compound  space group  system  method  result  experimental value
tetragonal dihafnium nitride (Hf2N)  P4_2/mnm  -  revPBE  calculated band gap Eg 0.00 eV  -
trigonal SnSi3C2Ge2  P3m1  -  GFN1-xTB (tight binding)  lowest Γ-point phonon frequency excluding acoustic modes (imaginary reported as negative) 31.53 1/cm  -
monoclinic Al9Co2  P2_1/c  in the unit cell of Ir2Al9  r2SCAN+rVV10  density of states within about 0.4 eV of the Fermi energy 0.273 states/eV per atom  -
rhombohedral Bi2Sb2SeTe5  R3m  (0001) biaxial strain, ε∥ = -2.25%, ε⊥ = 0  MACE-MPA-0+D3(BJ) (machine-learned potential)  E_strain 9.661 meV per atom; ⟨σ∥⟩ (tension positive) -2.262 GPa  -
trigonal Sn2SSe3  P-3m1  -  PBE+D3(BJ)  harmonic mean of the directional hole effective masses 0.643 m_e  -
monoclinic barium titanate (BaTiO3)  Pm  (001) plane strained biaxially by +0.5%  CHGNet 0.3.0 (machine-learned potential)  cell volume per atom 13.5 A^3/atom  unstrained BaTiO3 (R3m): volume 12.84 Å³/atom (diffraction)
rhombohedral ZnHgSSe  R3m  uniaxial ε_[0001] = +2%, ε⊥ = 0  PBEsol  ⟨dNN⟩ 2.423 Å; shortest Se–X distance (X in the first shell) 2.486 Å; longest Se–X distance (X = first-shell neighbor) 2.654 Å  -
orthorhombic FeW  Cmmm  (001) biaxial strain, ε∥ = -3.6%, ε⊥ = 0  PBEsol  ⟨dNN⟩ 2.520 Å; shortest W–X distance (X in the first shell) 2.520 Å; longest W–X distance (X = first-shell neighbor) 3.016 Å  -
hexagonal CoRh  P-6m2  (10-10) plane strained biaxially by -2.4%  rSCAN  density of states within about 0.2 eV of the Fermi energy 0.762 states/eV per atom; avg. Fermi velocity vF 4.620 10⁵ m/s; spin polarization near EF -43.73 %; maximum atom-resolved spin moment 2.060 Bohr magnetons  -
tungsten diselenide (WSe2)  -  sheet  GFN1-xTB (tight binding)  lowest Γ-point phonon frequency excluding acoustic modes (imaginary reported as negative) 180.5 1/cm  -
orthorhombic Al2Ce2GeSi  Imm2  -1% axial strain in the [001] direction  MACE-MPA-0 (machine-learned potential)  E_strain 0.962 meV per atom; uniaxial stress σ (positive in tension) -1.413 GPa  -
FeCoO4  -  sheet  PBE  net magnetic moment μ 0.50 Bohr magnetons per atom  -
tetragonal WSnO5  I4mm  -  HSE06@PBE  calculated direct gap Eg,dir 3.984 eV  -
trigonal C5Si  P3m1  (0001) biaxial strain, ε∥ = +1.5%, ε⊥ = 0  non-SCC DFTB+LJ (tight binding)  me* 0.58 m_e  -
hexagonal Mg3S2Se  P-6m2  -  PBEsol  harmonic mean of the directional hole effective masses 0.511 m_e  -
cuprite cuprous oxide  -  (111) plane strained biaxially by +2.4%  SevenNet-0+D3(BJ) (machine-learned potential)  E_strain -2.775 meV per atom; ⟨σ∥⟩ (tension positive) -1.145 GPa  -